Simulation summary

SCAN0 predicts that trigonal HgSe in P3_221 has a computed band gap of 2.93 eV. As measured, HgSe (F-43m) has a band gap of 0.0 eV (zero-gap material). DFT-HSE06 predicts that ZnHg3SeTe3 in R3m has a computed band gap of 0.45 eV. DD-RSH-CAM gives ScAlN2 in C2/m a computed band gap of 2.35 eV. DFT-HSE06 gives tetragonal Pd2CuSn in I4/mmm (-4.5% (010) biaxial strain) a computed band gap of 0.00 eV. DFT-HSE06 gives trigonal CaTlO6Br in P312 a computed band gap of 2.44 eV. SCAN gives rhombohedral Ge3C in R3m (-2.25% [11-20] uniaxial strain, lateral dimensions fixed) a computed band gap of 0.00 eV. DFT-HSE06 gives rhombohedral Hf3TeSe8 in R-3m a computed band gap of 1.58 eV. DFT-r2SCAN predicts that Ca3GeO in Imma has a computed band gap of 0.39 eV. Measurements on it find a band gap of 0.8 eV (powder, diffuse reflectance). PBEsol+D3(BJ) gives monoclinic Cu2ZnIn2Se3S2 in Cm a computed band gap of 0.00 eV. DFT-HSE06 predicts that hexagonal Mo2GaC in P-6m2 has a computed band gap of 0.00 eV. When Mo2GaC (MAX phase, P63/mmc) is measured, the band gap is 0 eV (a metal, no gap). HISS+SOC gives L10 VIr in P4/mmm a computed band gap of 0.00 eV. GW (G0W0@r²SCAN) predicts that Mg2CdZn2Se5 in R3m (+0.5% biaxial strain in the (0001) plane) has a computed band gap of 2.42 eV. DFT-HSE06 predicts that Sr2Pd in Fm-3m has a computed band gap of 0.00 eV. DFT-PBEsol predicts that W6PtAg in Pm-3 (on the lattice of Nb6PtAg) has a computed band gap of 0.00 eV. rVV10 gives Sn3Ge8Pb in P3m1 (-0.75% biaxial strain in the (11-20) plane) a computed band gap of 0.00 eV. revPBE0 gives two-layer pseudowollastonite (CaSiO3) in C2/c (-1% biaxial strain in the (001) plane) a computed band gap of 7.47 eV.